Computed values

Task: estimate the DFT (r2SCAN) result for Al2Ag2La (I4/mmm, #139) (+1.5% biaxial strain in (110), no Poisson relaxation).
Answer: lowest Γ-point phonon frequency excluding acoustic modes (imaginary reported as negative) 58.77 1/cm

Q: What does DFT (r2SCAN) give for PbGa2BaO6 (R-3, #148)?
A: The CBM effective mass is 0.40 m_e.

Task: estimate the DD-PBE0 result for HfTiSn2C4 (P3m1).
Answer: calculated band-gap energy 1.59 eV

Q: What does DFT (LDA) give for Mo2TaTi (Pmmm, #47)?
A: The D(E) averaged from about 0.2 eV below to about 0.2 eV above EF is 1.111 states/eV per atom and the Fermi velocity averaged over the Fermi surface is 4.815 10⁵ m/s.

When unstrained CuInSe2 (I-42d) is measured, the thermal conductivity is 4.6 W/(m K) (300 K) and the thermal conductivity is 3.7 W/(m K) (298 K). When unstrained CuInSe2 (chalcopyrite, I-42d) is measured, the thermal conductivity is 0.086 W/(cm K), or 8.6 W/(m K).
Q: What does DFT-PBEsol give for CuAu-ordered copper indium diselenide (+3% (001) biaxial strain)?
A: The lowest Γ-point phonon frequency excluding acoustic modes (imaginary reported as negative) is 50.04 1/cm, the κl,avg (300 K) is 7.565 W/m-K, the lattice thermal conductivity perpendicular to the c axis at 300 K is 8.178 W/m-K, the lattice contribution to the c-axis thermal conductivity at 300 K is 6.341 W/m-K and the lattice thermal conductivity (κxx + κyy + κzz)/3 at 300 K with one isotope per element is 7.625 W/m-K.

Task: estimate the RS-DDH result for RbAg3Te2 (P-3m1).
Answer: calculated smallest direct gap 3.123 eV

Q: What does PET-OMAD-S (machine-learned potential) give for Cu4InY3O8 (R-3m, #166)?
A: The volume is 14.7 Å^3/atom.

As measured, unstrained CdS (P63mc) has a volume of 25.12 Å³/atom (diffraction).
Q: What does DFT-PBEsol give for greenockite (cadmium sulfide) (-2% strain applied along the [0001] axis)?
A: The volume is 24.5 Å^3/atom.

Task: estimate the hybrid DFT (HSE06) result for ordered Hg0.25Mg0.75Te (Amm2, #38).
Answer: volume 34.1 Å^3/atom

Q: What does DFT (r2SCAN) give for GaCu2ScO4 (P-3m1, #164) (at 8 GPa)?
A: The a-axis length is 3.033 Å, the c lattice constant is 11.38 Å, the D_calc is 5.597 g/cm³, the mean NN distance is 1.871 Å, the shortest bond length from O to its first coordination sphere is 1.812 Å and the longest O bond length in the first coordination shell is 2.001 Å.

Q: What does hybrid DFT (HSE06) give for AlGa2LaSb4 (C2/m, #12)?
A: The volume is 26.2 Å^3/atom.

Experiment gives Pd3Fe (Pm-3m) at ambient pressure a band gap of 0 eV (a metal, no gap).
Q: What does r2SCAN+SOC give for L12 Pd3Fe (Pm-3m, #221) (at 2.5 GPa)?
A: The calculated band-gap energy is 0.00 eV.

Task: estimate the DFT (r2SCAN) result for Tl3K2CsI6 (Cm, #8).
Answer: CBM effective mass 0.40 m_e

Task: estimate the optB88-vdW result for Sc3MgO (Pm-3m, #221).
Answer: bulk modulus 87 GPa

Q: What does hybrid DFT (HSE06) give for SnAg2Sb (R3m, #160)?
A: The D(E) averaged from about 0.2 eV below to about 0.2 eV above EF is 0.343 states/eV per atom and the Fermi velocity averaged over the Fermi surface is 9.324 10⁵ m/s.

Q: What does DFT (r2SCAN) give for Ag3WNbTa (Pm, #6)?
A: The volume is 16.9 Å^3/atom.

Task: estimate the MACE-MPA-0 (machine-learned potential) result for La3As2P (P-3m1, #164).
Answer: VRH shear modulus G 43.58 GPa, Young's modulus E in the Hill approximation 106.5 GPa, elastic tensor component C11 119.1 GPa, elastic tensor component C12 31.94 GPa, elastic tensor component C13 40.89 GPa and elastic tensor component C33 108.6 GPa

Q: What does PET-OMAD-S+D3(BJ) (machine-learned potential) give for GaInRb2H4 (Amm2, #38)?
A: The volume is 19.8 Å^3/atom.

Q: What does DFT (r2SCAN) give for InScSe2 (R-3m, #166)?
A: The lowest Γ-point phonon frequency excluding acoustic modes (imaginary reported as negative) is 43.27 1/cm.

Task: estimate the rev-vdW-DF2 result for IrFe5 (Cmmm, #65).
Answer: calculated band-gap energy 0.00 eV

Q: What does PET-OMAD-S (machine-learned potential) give for Li2GeMoN4 (I-4, #82) (-1% (001) biaxial strain) (remark: without LO-TO splitting)?
A: The highest optical phonon frequency at Γ is 904 1/cm.

Task: estimate the DFT-PBEsol result for Au2IrIn3 (P4/mmm, #123).
Answer: D(E) averaged from about 0.2 eV below to about 0.2 eV above EF 0.362 states/eV per atom, elastic tensor component C11 147.1 GPa, elastic tensor component C12 104.3 GPa, elastic tensor component C13 113.5 GPa, elastic tensor component C33 134.7 GPa and elastic tensor component C44 -13.96 GPa

Q: What does DFT-PBEsol give for AlGa2ZnCa (I-4m2, #119) (+3% biaxial strain in (001), no Poisson relaxation)?
A: The D(E) averaged from about 0.2 eV below to about 0.2 eV above EF is 0.239 states/eV per atom, the strain energy is 14.80 meV atom⁻¹ and the average in-plane stress (σxx + σyy)/2 (tensile > 0) is 3.943 GPa.

Q: What does r2SCAN+rVV10 give for PtCo2Ti (P4/mmm, #123) (-2.25% (001) biaxial strain) (remark: doubtful)?
A: The D(E) averaged from about 0.2 eV below to about 0.2 eV above EF is 0.473 states/eV per atom, the Fermi velocity averaged over the Fermi surface is 3.248 10⁵ m/s, the spin polarization around the Fermi energy is -89.18 %, the maximum site-projected spin moment is 1.407 μ_B, the strain energy is 15.66 meV atom⁻¹ and the average in-plane stress (σxx + σyy)/2 (tensile > 0) is -8.971 GPa.